tetragonal Ca₄LaTe₅ in I4/mmm
functional: r2SCAN+rVV10
bulk modulus: 45 GPa

monoclinic Mn₃Ga₄ in C2/m
functional: r2SCAN meta-GGA
formation energy: -0.1 eV/atom

TaW3 in Fm-3m, interstitial P
functional: r2SCAN meta-GGA
binding energy of one added P atom: -4.15 eV
volume that one added P atom takes up: 20.6 Å³
change of the cell's net moment with one P atom added: 0.00 μB

orthorhombic Sn₂SiS₆(011) surface in Ibam
functional: r2SCAN+rVV10
remark: the crystal distorts in a learned potential
semilocal electron affinity: 4.56 eV
semilocal ionisation energy: 6.55 eV

trigonal LiMgAu in P3m1
functional: r2SCAN meta-GGA
formation energy: -0.5 eV/atom

orthorhombic La₃VO₆(221) surface in Cmc2₁
functional: r2SCAN meta-GGA
surface energy: 0.8 J/m2

rhombohedral In₆SnBr₈ in R-3, Co on the Sn site (Co_Sn)
functional: r2SCAN+rVV10, against HSE06's band edges
defect's donor level, below the conduction-band bottom: 2.05 eV
defect's acceptor level, above the valence-band top: 1.47 eV
defect's deepest level, from the nearer band edge: 1.32 eV

orthorhombic SrCuO₂
functional: r2SCAN meta-GGA
formation energy: -1.9 eV/atom

triclinic In₈Tc(PF₆)₇F₆ in P-1
functional: HSEsol
density: 3.48 g/cm³
energy above competing phases: 87 meV/atom

monoclinic Na₂Sn(C₂O₄)₂ in C2/c
functional: r2SCAN meta-GGA
density: 3.00 g/cm³
energy above competing phases: 88 meV/atom
cohesive energy: 5.36 eV/atom

antiperovskite Mg₃AsN
functional: r2SCAN+rVV10
density: 3.64 g/cm³
energy above competing phases: -49 meV/atom
cohesive energy: 3.58 eV/atom

monoclinic Zr₂TaTe₆ in C2/m
functional: optB86b-vdW
formation energy: -0.7 eV/atom

Bi3CuNb12O36 in P1, (100) surface
functional: r2SCAN meta-GGA
remark: may be polar
surface energy: 0.6 J/m2

tetragonal TiSn₂O₆ in P4₂/mnm
functional: an optimally tuned hybrid (PBE-based)
tuned share of exact exchange at short range: 23.8 %
spread of the Wannier function that it's tuned on: 0.94 Å²

La4Se2I3 in P-3m1
functional: r2SCAN+rVV10
work function of the lowest termination of the easiest face: 3.88 eV

cubic Nb₃Zn₃N(211) surface in Fd-3m
functional: r2SCAN+rVV10
surface energy: 2.5 J/m2

tetragonal ordered InAs₀.₅P₀.₅ in P-4m2
functional: the study of doping limits (r2SCAN, against HSE06's band edges)
n-type doping limit below the conduction-band bottom: -1.15 eV
p-type doping limit above the valence-band top: -0.50 eV

tetragonal CuMg₂AlTe₄ in I-42m
functional: r2SCAN+rVV10
bulk modulus: 47 GPa

cubic CsI(100) surface in Fm-3m
functional: the study of adsorption in HSE06+D4 (starting from r2SCAN+rVV10's structures)
adsorption energy of CO by HSE06+D4: -0.16 eV

Ni2FeO4 in Fd-3m, (100) surface
functional: r2SCAN meta-GGA
surface energy: 1.3 J/m2

SrGaAsO in P63mc
functional: G0W0@r2SCAN
theoretical band gap by G0W0: 2.54 eV

tetragonal PdAg₃ in I4/mmm
functional: r2SCAN meta-GGA
bulk modulus: 121 GPa

orthorhombic Mg(OH)F in Pnma
functional: r2SCAN+rVV10
volume: 9 Å³/atom
experiment: volume = 9.10 Å³/atom (diffraction)

monoclinic Ag₂HgSiTe₂Se₂ in C2
functional: r2SCAN+rVV10
volume: 28 Å³/atom

D03-ordered Fe₃Co(331) surface
functional: r2SCAN meta-GGA
surface energy: 2.8 J/m2

orthorhombic Cu₇Ag(001) surface in Pmmm
functional: r2SCAN meta-GGA
work function: 4.3 eV

monoclinic Cu₂Al₂TeSe₃ in C2, neutral Se-site vacancy (V_Se)
functional: r2SCAN+rVV10
change of the net moment by a vacancy: 0.00 μB

CuScTeS in P3m1
functional: r2SCAN+rVV10
net magnetic moment: 0.0 μB/atom

orthorhombic Pt₂Ge₃(410) surface in Pnma
functional: r2SCAN meta-GGA
adsorption energy of CO by r2SCAN: -1.197 eV

beta-GaSe in P63/mmc
functional: optB86b-vdW
volume: 25 Å³/atom
experiment: volume = 24.13 Å³/atom (diffraction)

Pr2Ir3Al9 in Cmcm, interstitial H
functional: r2SCAN meta-GGA
remark: 4f moments left out
binding energy of one added H atom: 0.50 eV
volume that one added H atom takes up: 0.7 Å³
change of the cell's net moment with one H atom added: 0.00 μB

triclinic Hg₁₆Cd₁₅ReO₁₆Se₁₆ in P1
functional: r2SCAN meta-GGA
bulk modulus: 51 GPa